Calculated properties

Q: What does HSE give for an O substitutional on C (O_C) in V4In2CN [P-3m1, #164] (substituted fraction x = 1/4)?
A: The N(E) within ~0.4 eV of E_F is 0.390 states/eV per atom.

Task: estimate the HSE result for Sc3RhAl3Si2(10-10) [P-62m, #189] (17.1 Å slab).
Answer: N(E) within ~0.2 eV of E_F 0.266 states/eV per atom

Task: estimate the r2SCAN+D3(BJ) result for a neutral missing Se atom (v_Se) (site 3 of 9) in Pt5Se9Te [P3m1, #156] (45-atom cell, chemical potentials of the pure elements).
Answer: ΔE_f 1.65 eV

Task: estimate the r²SCAN result for Sc2GeO5 [I4_1/amd, #141].
Answer: cell volume per atom 13.3 Å3/atom
Measurements on Sc2GeO5 (C2/c) find a volume of 12.69 Å³/atom (diffraction).

Q: What does r²SCAN give for an As substitutional on Te (As_Te) (site 2 of 2) in WMo2Se2Te4 [P-6m2, #187] (substituted fraction x = 1/16)?
A: The total spin moment per cell is 1 μ_B and the maximum local spin moment is 0.172 μ_B.

Task: estimate the r2SCAN+rVV10 result for InGa2Sb3(110) [Cmc2_1, #36] (13.0 Å slab).
Answer: E_vac − E_CBM 3.84 eV

Task: estimate the MACE-MPA-0 (machine-learned potential) result for a neutral missing Sc atom (v_Sc) in LaScZn2 [P4/mmm, #123] (32-atom cell, chemical potentials of the pure elements).
Answer: ΔE_f 1.82 eV

Q: What does GGA-PBEsol give for VIr8Ni2 [C2/m, #12]?
A: The Debye characteristic temperature from elastic data is 432.6 K.